DFT results

formula  symmetry  system  method  calculated band-gap energy [eV]  experiment
ZrNF  F-43m  (110) surface, 7.3 Å film  HSE06  4.4  -
MgZnO2  Cmmm  (010) surface plane, 11.7 Å thick film  PBEsol  0.0  Mg0.5Zn0.5O (alloy): band gap 4.5 eV (film)
diantimony trioxide  P2_1/c  -  PBE+D3  2.5  Sb2O3 (senarmontite, Fd-3m): band gap 4.2 eV
InAs  -  (001) film, about 14 Å thick  PBEsol  0.0  -
MgZn3O4  Cm  -  PBE0@PBE  3.9  MgZn3O4 (alloy, P63mc): band gap 3.83 eV (film, optical absorption)
InGaAs2  P3m1  (11-20) surface plane, 8.3 Å thick film  HSE06  1.9  bulk Ga0.5In0.5As (alloy, F-43m): band gap 0.75 eV
TiNb5Cr2C4  Pm  -  PBE  0.0  -
δ-GaSe  P63mc  sheet, 1 layer  HSE06@PBE  2.8  GaSe (P63mc): band gap 3.0 eV (film, 2 layers, 77 K, scanning tunnelling spectroscopy)
Sr2ZrTiO6  Fm-3m  -  GW (G₀W₀@PBE)  4.1  -
W2Mo2S7Se  Pm  -  LDA  0.7  -
Pt2CoNi5  Immm  -  PBEsol  0.0  -
AlGaAs2  P3m1  (11-20) surface plane, 12.0 Å thick film  HSE06@PBE  1.8  -
HfSnO4  Cmmm  (100) surface plane, 10.2 Å thick film  HSE06@PBE  2.9  -
thallous iodide  -  thin film exposing the (110) face, ≈15-Å-thick layer  HSE06@PBE  2.0  -
half-Heusler lithium zinc arsenide  F-43m  -  r2SCAN  1.2  band gap 1.51 eV
TlAlPAs  P3m1  (11-20) surface plane, 10.3 Å thick film  HSE06  1.2  -
InAlP2  -  thin film exposing the (11-20) face, ~8 Å thick ({110} of the parent cubic lattice)  r2SCAN  1.8  -
zinc silicon nitride  P3m1  (11-20) surface plane, 9.1 Å thick film  PBEsol  1.1  -
cubic lanthanum aluminum oxide  -  -  HSE06@PBE  5.1  LaAlO3 (R-3c): band gap 5.6 eV (single crystal, optical measurement)
tetragonal CsAuBr3  -  -  HSE06@PBE  1.3  optical gap 1.6 eV (distorted perovskite, optical reflectivity)
geikielite (magnesium titanium trioxide)  -  (0001) surface plane, 18.5 Å thick film  r2SCAN+rVV10  4.0  bulk MgTiO3 (geikielite, R-3): band gap 3.7 eV
Cd2ZnTe3  Imm2  (010) surface plane, 13.5 Å thick film  optB88-vdW  1.4  -
tungsten sulfide selenide  -  two-dimensional (2D) nanosheet  PBE  1.8  -
cobalt monophosphide  Pnma  (100) surface plane, 12.5 Å thick film  r2SCAN  0.0  -